Simulation summary

orthorhombic ZnSiN2 in Pna21; Boltzmann equation in r2SCAN+rVV10; coherence fraction κC/(κP + κC) at room temperature from r2SCAN BTE calculations: 0.37 %; lattice thermal conductivity anisotropy ratio κ_max/κ_min at room temperature (BTE, r2SCAN): 1.20; smallest eigenvalue of the κL tensor at room temperature (r2SCAN-BTE): 53.16 W/m·K; average frequency-normalised phonon linewidth at room temperature (Boltzmann transport, r2SCAN): 0.71 %; average κL at room temperature (BTE, r2SCAN): 57.56 W/m·K; average lattice thermal conductivity at room temperature for a grain size of 20 nm (r2SCAN+rVV10): 4.9 W/m·K
ZrRhCu in P4/nmm; r²SCAN; mean atomic volume: 16.1 Å^3/atom
alpha-nitrate of potash(201); r²SCAN; surface energy per unit area: 0.17 J m-2
LiMgAg₃(112) in P2₁/m; r²SCAN; surface energy per unit area: 0.89 J m-2
SmAsTe in Pnma; r2SCAN+rVV10; theoretical density: 7.48 g cm⁻³; energy relative to the most stable decomposition products: -80 meV atom⁻¹
ordered Mg₀.₅Zn₀.₅S in Pna2₁; r²SCAN; formation energy per atom: -1.31 eV/atom
Pb₃(BO₃)₂ in P-1; HSE; mean atomic volume: 15.9 Å^3/atom
BaGeTeO₆ in P-6c2; r²SCAN; shear modulus G: 48 GPa; Young's modulus (Y): 124 GPa
Sr3Ge2O7 in I4/mmm; the Bethe-Salpeter equation for an X-ray absorption spectrum (on r2SCAN's bands) (remark: at one of O's 3 sites); BSE-calculated cross-section σ at the first peak of the oxygen K-edge NEXAFS spectrum: 1.13 Mb
Sc2Zr3N4 in C2/m; r²SCAN; shear modulus G: 127 GPa; Young's modulus (Y): 312 GPa
K2NiF4-type Ba₂ZrO₄; ensemble Monte Carlo (on r2SCAN's valleys corrected by HSE06) (remark: still rising where the simulation ends); peak electron drift velocity at 600 K: 0.735 10⁷ cm/s
La₂Pd₂Al(101) in C2/c; r²SCAN; surface energy per unit area: 0.99 J m-2
fcc titanium; r²SCAN; mean atomic volume: 17.6 Å^3/atom; vs experiment: Ti (P63/mmc): volume = 17.64 Å³/atom (diffraction)
LiHoRh₂ in Fm-3m; r²SCAN (remark: 4f moments left out); magnetization M: 0.00 μ_B/atom
wurtzite MgS in P63mc; DD-r2SCANH; bandgap difference (lowest direct − fundamental, DD-r2SCANH): 0.00 eV
NdHBr2 in P63/mmc, (0001) surface; r2SCAN+rVV10 (remark: 4f levels left out); ionization potential: 7.18 eV
Mg₃ZnGa₃(20-1) in C2/m; r²SCAN; vacuum work function: 3.83 eV
LiLu4Ge4 in Pnma; r²SCAN; magnetization M: 0.00 μ_B/atom
Ge₃As₂P in C2/m; r2SCAN+rVV10, quasi-harmonic to first order; mean linear CTE (300–1000 K, r2SCAN): 6.9 ppm/°C; isochoric temperature derivative of pressure at room temperature from r2SCAN: 0.45 MPa/K; r2SCAN Grüneisen parameter γ at room temperature: 0.27; average linear CTE at room temperature (r2SCAN): 6.6 ppm/°C; r2SCAN lattice thermal expansion coefficient (1/a)(da/dT) at room temperature: 7.7 ppm/°C; linear thermal expansion coefficient along the b axis at room temperature (r2SCAN): 6.0 ppm/°C
BiSc₆Te₅(10-1) in C2/m; r2SCAN+rVV10; vacuum work function: 3.22 eV
Cu2CdSiSe4 in Pmn21; r2SCAN+rVV10; mean atomic volume: 22.1 Å^3/atom
SrGe(BO₃)₂ in R-3; HSE; a-axis lattice thermal conductivity at room temperature (BTE, HSE06): 11.09 W/m·K; bb component of the lattice thermal conductivity tensor at room temperature (BTE with HSE06 force constants): 11.09 W/m·K; component of the lattice thermal conductivity tensor along c at room temperature (DFT-HSE06, BTE): 6.43 W/m·K; Λ50 at room temperature (phonon BTE, HSE06): 45.7 nm; HSE06-BTE average κ_lat at room temperature with no isotope scattering: 9.67 W/m·K; HSE06-BTE ratio of four-phonon to total scattering for heat-conducting modes at room temperature: 5.3 %
TlUO3 in Pm-3m; r²SCAN; formation energy per atom: -2.77 eV/atom
TlThVTe₅ in Pmma; r²SCAN; theoretical E_gap: 0.00 eV
pyrite-type MgSe2 in Pa-3, (100) surface; r2SCAN+rVV10; ionization potential: 5.68 eV
LuWO₄ in P2/c; r2SCAN+U with the gap of HSE06, with independent particles; Im(ñ) of the film at 365 nm: 0.12; refractive index n of the film at 365 nm: 2.39
BaZr₂O₅ in Cmcm; r²SCAN; shear modulus G: 53 GPa; Young's modulus (Y): 141 GPa
Cs₂IrOCl₅ in I4mm; r²SCAN; maximum local moment m_max: 0.75 μB; net magnetization: 0.00 T; ferromagnetic stabilization energy relative to the lowest competing magnetic order: -1 meV per magnetic atom
Sr2PtN2 in I4/mmm; r²SCAN; mean atomic volume: 19.1 Å^3/atom
Ti₄TaAl₃ in P4/mmm; r²SCAN; formation energy per atom: -0.34 eV/atom
LiNiNbO₄ in P4₃22; r2SCAN+U; r2SCAN+U BTE phonon MFP at 50% thermal conductivity accumulation at room temperature: 39.2 nm; four-phonon contribution to the total scattering rate of heat-carrying phonons at room temperature (BTE, r2SCAN+U): 5.4 %; Δκ_lat/κ_lat on full isotopic enrichment of every element (r2SCAN+U, 300 K): 0.52 %
La₂GeTe₄ in I-42d; r2SCAN+rVV10; magnetization M: 0.00 μ_B/atom